We ran PET-MAD-S 1.6+D3(BJ) (machine-learned potential) on Mg2PbSiSb4 in I-4 and found that its volume is 32.6 Å³/atom.

We ran PET-OMAD-S (machine-learned potential) on Ga2O3 in R3m and found that its energy relative to the C2/m structure is 69.94 meV/atom.

We ran DFT (PBEsol) on MgPb2Zn2Se5 in I-4m2 and found that its calculated band gap is 0.35 eV.

When rhombohedral GaS in R-3m (sheared by +2.25% between the [11-20] and [0001] axes) is calculated with rVV10, the energy relative to the unstrained cell is 0.342 meV/atom and the shear stress is 0.216 GPa.

We ran HSE06 hybrid DFT on tetragonal ZnLiAsO4 in I-4 (using the LiZnPO4 cell parameters) (remark: without LO-TO splitting) and found that its highest zone-center phonon is 860 cm-1.

We ran DFT (PBEsol) on tetragonal Al2ScN3 in I-4m2 and found that its bulk modulus is 180 GPa.

We ran rVV10 on SrO4Br2 in Ccce (remark: without LO-TO splitting) and found that its highest zone-center phonon is 685 cm-1.

When tetragonal Ni4MoReTi6 in I4/mmm is calculated with DFT (PBEsol), the volume is 13.8 Å³/atom.

When tetragonal ordered Sn0.75Ge0.25 in P-4m2 is calculated with HSE06 hybrid DFT, the volume is 31.9 Å³/atom.

When orthorhombic SnSc3Te2 in Immm is calculated with rev-vdW-DF2, the lowest optical phonon at the zone centre (negative if imaginary) is 63.23 cm⁻¹.

We ran r2SCAN meta-GGA on Sr2Al2Si2PN5 in P1 and found that its static dielectric constant is 13.5.

We ran WC on cadmoselite (CdSe) (external pressure of 4 GPa) and found that its calculated smallest direct gap is 0.580 eV. Measurements on CdSe (hexagonal, P63mc) at ambient pressure find a band gap of 1.7 eV.

When rutile SnO2 (uniaxial [001] strain of +1.2%) is calculated with HSE06 hybrid DFT, the calculated band gap is 2.71 eV. In the lab, unstrained SnO2 (rutile, P42/mnm) shows a band gap of 3.8 eV (powder, UV-vis-NIR diffuse reflectance).

When pyrite FeS2 in Pa-3 (at 15 GPa) is calculated with r2SCAN meta-GGA, the lattice constant a is 5.262 Å, the density is 5.470 g/cm³, the mean distance to the nearest neighbour is 2.144 Å, the shortest distance from S to its first shell of neighbours is 2.118 Å, the longest distance from S to its first shell of neighbours is 2.197 Å and the change in volume is -7.644 %. As measured, FeS2 (pyrite, Pa-3) at ambient pressure has a = 5.418 Å and a density of 4.9 g/cm³ (mean specific gravity of gem material).

We ran SevenNet-l3i5 (machine-learned potential) on monoclinic HfSnK2TeSe3 in Pm and found that its transverse speed of sound in a polycrystal is 1.667 km/s and its elastic Debye temperature is 176.6 K.

When SrInGaSnO6 in R3 is calculated with DFT (PBEsol), the electron effective mass is 0.22 m_e.

When trigonal SrMg2AsBi in P3m1 (using the CaMg2AsBi cell parameters) is calculated with DFT-LDA, the calculated smallest direct gap is 0.667 eV.

We ran DFT (PBEsol) on Cu3Au-type Cu3Pt and found that its volume is 12.3 Å³/atom.

When orthorhombic NiHf2Si2 in Immm is calculated with SevenNet-0 (machine-learned potential) (remark: without LO-TO splitting), the highest zone-center phonon is 404 cm-1.

We ran r2SCAN+D3(BJ) on tetragonal ZnCu2I4 in I-42m and found that its lowest optical phonon at the zone centre (negative if imaginary) is 52.34 cm⁻¹, its mean electronic relative permittivity is 5.123, its long-wavelength refractive index (mean over directions) is 2.264 and its birefringence (extraordinary less ordinary index) is 0.012.

When trigonal AlIn2SbAs2 in P3m1 is calculated with DFT-LDA, the calculated band gap is 0.00 eV.

We ran r2SCAN meta-GGA on orthorhombic PtCo5 in Cmmm and found that its lowest optical phonon at the zone centre (negative if imaginary) is 131.9 cm⁻¹.

We ran DFT (PBEsol) on trigonal ZrLiRbF6 in P312 and found that its shear modulus (Hill average) is 11.12 GPa, its Young's modulus (Hill average) is 28.98 GPa, its elastic constant C11 is 45.48 GPa, its elastic constant C12 is 20.64 GPa and its elastic constant C13 is 14.97 GPa.

When cubic antiperovskite Li3SeF is calculated with r2SCAN+D3(BJ), the calculated smallest direct gap is 4.799 eV.

When AgAuIn2Te4 in Fmm2 is calculated with MS2, the calculated band gap is 1.15 eV.

When antiperovskite InCo3N is calculated with HSE06 hybrid DFT (remark: doubtful), the volume is 11.1 Å³/atom.

When monoclinic Sn3ZrSe8 in P2/m (using the VSn3Se8 cell parameters) is calculated with DFT-LDA, the density of states within about 0.4 eV of the Fermi level is 0.279 states/eV per atom.

When monoclinic Cs4Si2AsP3 in Cm is calculated with r2SCAN+D4 (remark: doubtful: it includes the strain energy of another functional's geometry), the energy of mixing from Cs2SiP2 and Cs2SiAs2 in the Ibam structure is 1.029 meV/atom.

When chalcopyrite BeSiAs2 in I-42d is calculated with r2SCAN meta-GGA, the mean electronic relative permittivity is 9.632 and the long-wavelength refractive index (mean over directions) is 3.103.

When hexagonal BeNaP in P6_3/mmc is calculated with DFT (PBEsol), the volume is 16.9 Å³/atom.

We ran r2SCAN meta-GGA on orthorhombic SnNi2Ba2SbGe4 in Amm2 and found that its lowest optical phonon at the zone centre (negative if imaginary) is 67.72 cm⁻¹.

When monoclinic NbGaBaO5 in C2/c is calculated with r2SCAN+D3(BJ) (remark: doubtful: it includes the strain energy of another functional's geometry), the formation energy is -2.83 eV/atom.